DFT results

With DFT-PBE, we obtain for Co1 Fe1 in Imma, No. 74 a volume per atom of 11 Å3/atom. Measurements on Co1 Fe1 (Pm-3m) find a volume of 11.66 Å³/atom (diffraction). Calculations on Be3CdS3Se in R3m with DFT-PBEsol yield a volume per atom of 17 Å3/atom. Calculations on ordered Pt2Si0.75Ge0.25 in P4/mmm, No. 123 with r²SCAN+D3(BJ)-ATM yield a volume per atom of 16 Å3/atom. With CHGNet 0.3.0 (machine-learned potential), we obtain for face-centered cubic Sn a volume per atom of 28 Å3/atom. In experiments on Sn (I41/amd), the volume is 27.06 Å³/atom (298 K, diffraction). Calculations on Al2 N1 P1 in P3m1, No. 156 with DFT-PBE yield a volume per atom of 15 Å3/atom. With DFT-PBE, we obtain for Bi1 Ge2 Sc1 Se1 Te4 in Cm, No. 8 a volume per atom of 31 Å3/atom. Calculations on Sb3N5 in Cmcm with SevenNet-l3i5 (machine-learned potential) yield a volume per atom of 14 Å3/atom. With DFT-PBE, we obtain for CdZnTeSe in Pmm2 a volume per atom of 30 Å3/atom. With DFT-PBE, we obtain for ordered Ti0.5Hf0.5S2 in F222, No. 22 a volume per atom of 22 Å3/atom. Calculations on As1 Bi4 Cl1 Te4 in C2/m, No. 12 with MACE-MPA-0+D3(BJ) (machine-learned potential) yield a volume per atom of 32 Å3/atom. With DFT-PBEsol, we obtain for C1 Co2 Se1 W2 in Pmn21, No. 31 a volume per atom of 12 Å3/atom. With optB88-vdW, we obtain for cubic BaZrO3 in Pm-3m, No. 221 a volume per atom of 15 Å3/atom. Measurements on BaZrO3 (Pm-3m) find a volume of 14.73 Å³/atom (diffraction). With rev-vdW-DF2, we obtain for C3 Ge2 Si3 in P3m1, No. 156 a volume per atom of 14 Å3/atom. With MACE-MPA-0 (machine-learned potential), we obtain for AlGaB3N2P3 in Cm a volume per atom of 13 Å3/atom. With MACE-MPA-0 (machine-learned potential), we obtain for Al2 As3 Ga1 in I-4m2, No. 119 a volume per atom of 23 Å3/atom. Calculations on Cd2 Se2 Te1 Zn1 in P1, No. 1 with DFT-PBEsol yield a volume per atom of 28 Å3/atom.